TeZn [P63mc], at 4 GPa by PBEsol (remark: without LO-TO splitting) => highest optical phonon frequency at Γ 220 cm^-1; vs experiment: TeZn (F-43m) at ambient pressure: highest zone-centre phonon = 176.8 cm⁻¹ (inelastic neutron scattering at room temperature)
Cu2HgSnS4 [I-42m], -1.6% uniaxial strain along [100] by r2SCAN (remark: without LO-TO splitting) => highest optical phonon frequency at Γ 345 cm^-1